Simulation summary

[r2SCAN+rVV10] chalcopyrite CdSnAs2 (I-42d): net spin moment = 0.00 μB per atom
[r2SCAN+rVV10] ZrSnTe (P4/nmm): net spin moment = 0.00 μB per atom
[HSE06] Ga1 Ir1 O6 Sr1 (P312): calculated lowest direct bandgap = 0.82 eV
[r2SCAN+rVV10] Ca3 Hf2 O7 (Ccce): formation enthalpy = -3.56 eV atom⁻¹
[r2SCAN+rVV10] Hf2 Mg1 N3 (Pnma): elongation of the equilibrium morphology = 1.01, Wulff shape flatness = 1.011, fractional area of the dominant set of symmetry-equivalent faces on the Wulff polyhedron = 49 %, Wulff-shape surface energy Σγ_hkl A_hkl/ΣA_hkl = 1.82 J m⁻², 5 nm particle formation energy = -1.662 eV atom⁻¹, Wulff crystal sphericity = 0.82
[r2SCAN+U] O12 Rb2 Sr1 V4 (P4/nbm): formation enthalpy = -2.56 eV atom⁻¹
[RPBE] CuAu-I InAlAs2, (112) surface plane: RPBE molecular adsorption energy of NH3 = -1.04 eV
[r2SCAN+U+rVV10] Fe1 O6 Sb1 V1 (P4_2nm): modulus of rigidity = 114 GPa, Young's modulus (Y) = 294 GPa
[HSE06] Bi12 O20 Sn1 (I23): calculated VBM–CBM gap = 3.64 eV [expt.: band gap 2.86 eV (powder, 295 K, diffuse reflectance)]
[r²SCAN] Ga2 La2 Se1 (R-3m): cell volume per atom = 26.0 A^3/atom
[r²SCAN] Ir2 Tc1 (Cmcm), (131) surface plane: γ_surf = 3.16 J m⁻²
[r2SCAN, against HSE06's band edges] tetragonal BaTiO3, Ga-for-Ti substitution (GaTi): acceptor level above the VBM = 0.37 eV, ionisation energy of the defect's deepest level with respect to the closer band edge = 0.37 eV
[r2SCAN+rVV10] Hf1 Li1 N1 O1 (P4/mmm): bulk modulus K = 223 GPa
[r2SCAN, of the electrons alone, at long wavelengths] wolframite-type ScTaO4 (P2/c): linear birefringence = 0.098, refr. index = 2.160
[r2SCAN+rVV10] Mg4 Se5 Zn1 (Cmc2_1): bulk modulus K = 54 GPa
[r²SCAN] Ni4 O9 Ta2 (Pbcn): formation enthalpy = -2.07 eV atom⁻¹
[r2SCAN+U, with HSE06's ε∞] orthorhombic perovskite CaVO3: total (electronic + ionic) dielectric constant = 59.6
[r2SCAN+rVV10] P2 Sn2 Sr1 (R-3m): cell volume per atom = 25.8 A^3/atom
[r2SCAN+rVV10] Sc2Mg2Ni (I4/mmm): modulus of rigidity = 33 GPa, Young's modulus (Y) = 84 GPa
[rev-vdW-DF2] Nb2 Pd1 Te6 (C2/m): net spin moment = 0.00 μB per atom
[r²SCAN] La1 Sb1 Zr1 (I4/mmm): ρ_calc = 6.88 g/cm^3, energy above the lowest-energy combination of other phases = 71 meV per atom, E_coh = 5.01 eV atom⁻¹, DOS at the Fermi level = 0.78 per eV per atom
[r2SCAN+U] Li4Ni2Fe5O12 (P21): bulk modulus K = 143 GPa
[HSE06] Ca1 F6 Sn1 (R-3): calculated VBM–CBM gap = 8.15 eV
[BEEF-vdW, on RPBE's structures] Au4 Cr1 (I4/m), (121) surface plane: E_ads(H) from BEEF-vdW = 0.63 eV, E_ads(N) from BEEF-vdW = 0.61 eV, ΔE_H* − ΔE_N* from BEEF-vdW = 0.02 eV